First-principles data

Q: What does PET-OMATPES (a learned potential that was trained on r²SCAN), at its own relaxed structure and not DFT's give for galena (PbS) (Fm$\bar{3}$m, #225)?
A: The volume is 27 Å³ per atom.
When it is measured, the volume is 25.98 Å³/atom (200 K, diffraction).

Task: estimate the r2SCAN meta-GGA result for EuGa$_2$Se$_4$ (europium gallium selenide) (Fddd, #70).
Answer: spin magnetic moment of Eu 6.91 μB

Q: What does r2SCAN meta-GGA give for intermetallic YFe$_3$ (R$\bar{3}$m, #166)?
A: The spin magnetic moment of Fe is 2.71 μB.
Experimentally, it has an ordered moment of 1.77 μB (polycrystal, for Fe, 2 K, mean over Fe sites).

Task: estimate the DFT-LDA result for Eu2ZnGe2OS6 (P-421m) (remark: in its own antiferromagnetic order).
Answer: magnetization M 0.0 Bohr magnetons per atom

Task: estimate the revPBE result for BaEu2ZnO5 (Pnma).
Answer: spin magnetic moment of Eu 6.05 μB

Q: What does DFT (PBE) give for KB$_6$ (potassium boride) (Pm$\bar{3}$m, #221)?
A: The formation energy per atom is 0.0 eV atom⁻¹.

Task: estimate the RPBE result for AlB2-type CrB$_2$.
Answer: lattice parameter a 2.976 Å and unit cell dimension c 3.081 Å
Experiment gives it a = 2.972 Å (hexagonal C32 (AlB2-type), single crystal, single-crystal neutron diffraction).

Q: What does LAK give for cubic KTaO$_3$ (remark: the highest polar mode's)?
A: The TO phonon frequency at Γ is 527 1/cm.

Task: estimate the r²SCAN+D3 result for Ca$_4$PrO(BO$_3$)$_3$ (Cm, #8).
Answer: volume 13 Å³ per atom
As measured, it has a volume of 13.05 Å³/atom (296 K, diffraction).

Task: estimate the B3LYP result for Ba5Nb4O15 (P-3m1).
Answer: volume 15 Å³ per atom
Experimentally, Ba5Nb4O15 (P-3m1) has a volume of 14.28 Å³/atom (298 K, diffraction).

Q: What does vdW-DF-cx give for NiB (Cmcm)?
A: The formation energy per atom is -0.3 eV atom⁻¹.
In the lab, it shows a formation enthalpy of -46 kJ/mol (quoted from thermochemical reference data).

Q: What does revPBE+D3 give for theta-CuAl2 (I4/mcm)?
A: The elastic stiffness c33 is 218 GPa, the elastic stiffness c44 is 33.7 GPa and the elastic stiffness c66 is 53.0 GPa.

Q: What does r²SCAN+rVV10 give for ErFeO3 (Pnma) (remark: 4f moments left out)?
A: The spin magnetic moment of Fe is 3.79 μB.
Measurements on it find an ordered moment of 4.6 μB (for Fe, 43 K).

Task: estimate the AM05 result for rutile FeF$_2$ (remark: in its own antiferromagnetic order).
Answer: magnetization M 0.0 Bohr magnetons per atom
Measurements on FeF2 (amorphous) find a saturation moment per atom of 1.3 μB (film, approximate; saturated at high field, below 21 K, magnetization).

Task: estimate the r²SCAN+rVV10 result for CsInCl3 (I4/m).
Answer: volume 31 Å³ per atom

Q: What does BEEF-vdW give for bcc Fe?
A: The lattice parameter a is 2.858 Å.
In experiments on it, a = 2.866 Å (bcc, powder XRD).